[MACE-MPA-0 (machine-learned potential)] MnBi₂Te₄ in R3̄m, #166, copper substituting for manganese (Cu_Mn), substituted fraction x = 1/4 (remark: doubtful: it includes the strain energy of another functional's geometry): substitutional energy = 0.35 eV
[PBEsol] ordered Zr₀.₅Ti₀.₅N in R3̄m, #166, neutral nitrogen vacancy (V_N), 28 atoms per supercell: mean outward relaxation of the nearest neighbours around the defect = 0.086 Å, greatest distance moved by any host atom = 0.121 Å
[optB88-vdW] BaPbS₂O₆ in P2₁/m, #11: electron effective mass = 1.31 m_e
[r²SCAN+SOC] TaW₃GeSi₇ in Cm, #8: density of states N(E) averaged over approximately EF ± 0.4 eV = 0.203 states/eV per atom
[r2SCAN] Ba₃HfPb₂O₉ in P4/mmm, #123, neutral antisite hafnium on the barium sublattice (Hf_Ba) (site 2 of 2), 30-atom cell, μi = μi(pure element): E_form = 4.88 eV
[PBE+D3(BJ)] wurtzite magnesia in P6₃mc, #186: computed maximum bandgap in the neighbourhood of the Fermi energy = 3.491 eV, computed E_gap (HOMO-LUMO) = 3.491 eV; vs expt.: MgO (Fm-3m): band gap 7.8 eV (direct)
[rSCAN] ordered Sn₀.₁₂₅Si₀.₈₇₅ in P4̄3m, #215, neutral silicon vacancy (V_Si) (next to 4 Si), 32-atom host supercell, Sn-rich regime (remark: doubtful: it includes the strain energy of another functional's geometry): E_form = 3.10 eV
[LDA] Zr₂Ir in I4/mcm, #140, silver substituting for iridium (Ag_Ir), substituted fraction x = 1/8 (remark: doubtful: it includes the strain energy of another functional's geometry): substitutional energy = 1.96 eV
[PBEsol] H₆AlO₄Cl in C2/c, #15, neutral copper interstitial (Cuᵢ), 48-atom cell, μi = μi(pure element): E_form = 3.48 eV
[SCAN] ScAuGe in F-43m: V/N = 19.8 Å³ per atom; vs expt.: ScAuGe (P63mc): volume 18.34 Å³/atom (diffraction)
[PBE] LaLuO3 in P3m1, Sc substituting for Lu, 1 in 6: substitutional energy = 0.63 eV
[revPBE+D3(BJ)] ordered Rb₁.₅K₀.₅HF in I4/mmm, #139, neutral hydrogen vacancy (V_H), 32 atoms per supercell: total magnetization of the cell = 1 Bohr magnetons, maximum local spin moment = 0.136 Bohr magnetons
[r²SCAN+rVV10] ordered RbCl₀.₅I₀.₅ in P4/mmm, #123: electron effective mass = 0.34 m_e
[WC] tetragonal WSi2 in I4/mmm, (100) surface, 8.1 Å film: work function Φ = 5.03 eV; vs expt.: WSi2 (I4/mmm): work function 4.62 eV
[r2SCAN] Sn2S2SeTe in P1, Br substituting for S (site 4 of 4), 1 in 8 (remark: doubtful: it includes the strain energy of another functional's geometry): substitutional energy = -0.36 eV
[PET-OMat-S (machine-learned potential)] Sr2SbVO6 in Pm: Voigt–Reuss–Hill shear modulus = 32.28 GPa, VRH Young's modulus = 84.01 GPa, highest zone-center phonon frequency of the computed cell = 790.1 1/cm, Hill-averaged Poisson ratio = 0.301, polycrystalline longitudinal sound velocity = 4.992 km/s, aggregate shear-wave velocity VS = 2.662 km/s